DFT results

* SrN₆ (Fddd): PBE+D3 (remark: of the electrons alone, at long wavelengths) refractive index (RI) 1.72, Δn 0.396
* B2 MgY (Pm3̄m): MS2 C33 63.1 GPa, C44 47.3 GPa, C66 47.3 GPa [measured: C44 = 39 GPa]
* fluorite CeO₂: B3LYP (remark: of the electrons alone, at long wavelengths) refractive index (RI) 2.44, Δn 0.000 [measured: refractive index = 2.42 (at 589 nm)]
* antifluorite Li₂O: DFT (PBE) a 4.626 angstrom [measured: a = 4.628 Å (antifluorite)]
* 2H-SnS₂ (P3̄m1): r2SCAN+D3 highest Γ-point phonon frequency including LO-TO splitting 360 cm-1
* InTi₂C (P6₃/mmc): HSE06+D3 C33 320 GPa, C44 115 GPa, C66 139 GPa
* B19 PdTi: optB88-vdW a 4.587 angstrom, lattice constant b 2.785 angstrom, c-axis length 4.886 angstrom [measured: a = 4.56 Å (powder, X-ray diffraction, on the paper's own axes)]
* wolframite-type MgWO4 (P2/c): MS2 ΔE_f -2.5 eV per atom [measured: formation enthalpy = -1518.3 kJ/mol (298 K, drop solution calorimetry)]
* alpha-As₂Te₃ (C2/m): LAK a 15.467 angstrom, lattice constant b 4.080 angstrom, c-axis length 10.736 angstrom, β angle 92.94 ° [measured: a = 14.342, b = 4.016, c = 9.89 Å (300 K, powder X-ray diffraction, on the paper's own axes)]
* NiYGe₃ (Cmmm): optB86b-vdW a 4.081 angstrom, lattice constant b 21.551 angstrom, c-axis length 4.069 angstrom [measured: a = 4.054, b = 21.52, c = 4.062 Å (orthorhombic SmNiGe3-type, 300 K, Cmmm setting, powder x-ray diffraction with Si reference, on the paper's own axes)]
* alpha-CdSO₄: LAK a 6.648 angstrom, lattice constant b 4.719 angstrom, c-axis length 4.746 angstrom [measured: a = 6.558, b = 4.698, c = 4.719 Å (diffraction, on the paper's own axes)]
* tetragonal Mn₂B (I4/mcm): SCAN average volume per atom 9 Å^3/atom [measured: volume = 9.29 Å³/atom (diffraction)]
* SrCrO4 (P21/c): r2SCAN+rVV10 average volume per atom 14 Å^3/atom [measured: volume = 14.26 Å³/atom (diffraction)]
* C14 Laves phase Fe₂Ta: DFT (PBE) average volume per atom 13 Å^3/atom
* ScGdO₃ (Pnma): r2SCAN+D3 average volume per atom 12 Å^3/atom [measured: volume = 12.47 Å³/atom (diffraction)]
* NaCl-type UN: RPBE U spin moment 1.15 Bohr magnetons [measured: ordered moment = 0.75 μB (NaCl type, for U, extrapolated to 0 K, neutron diffraction)]